{"formula": "HgMg3O4", "sg": "P3m1", "xc": "PBEsol+D3(BJ)", "mean atomic volume [A^3/atom]": 12.9}
{"formula": "CaCl6MgTl2", "sg": "R-3", "xc": "MACE-MPA-0 (machine-learned potential)", "mean atomic volume [A^3/atom]": 28.0}
{"formula": "γ-MoC", "sg": "P-6m2", "case": "+2% biaxial strain in the (10-10) plane", "xc": "PET-OMAD-S (machine-learned potential)", "mean atomic volume [A^3/atom]": 10.4}
{"formula": "Mg2HfTiO6", "sg": "R3", "case": "+1.5% uniaxial strain along [0001]", "xc": "DFT-PBEsol", "mean atomic volume [A^3/atom]": 10.8}
{"formula": "K3In2I5", "sg": "I4/mmm", "xc": "mBEEF", "mean atomic volume [A^3/atom]": 45.4}
{"formula": "La2Mn2O3Te2", "sg": "I4/mmm", "case": "biaxially strained by -0.8% in the (100) plane", "xc": "DFT-r2SCAN", "mean atomic volume [A^3/atom]": 19.9}
{"formula": "wurtzite AlN", "sg": "P63mc", "case": "-0.75% biaxial strain in the (11-20) plane", "xc": "DFT (LDA)", "mean atomic volume [A^3/atom]": 10.2, "lab value": "unstrained AlN (P63mc): volume 10.43 Å³/atom (diffraction)"}
{"formula": "GeNi2PdPtSi", "sg": "P4mm", "xc": "DFT (LDA)", "mean atomic volume [A^3/atom]": 12.7}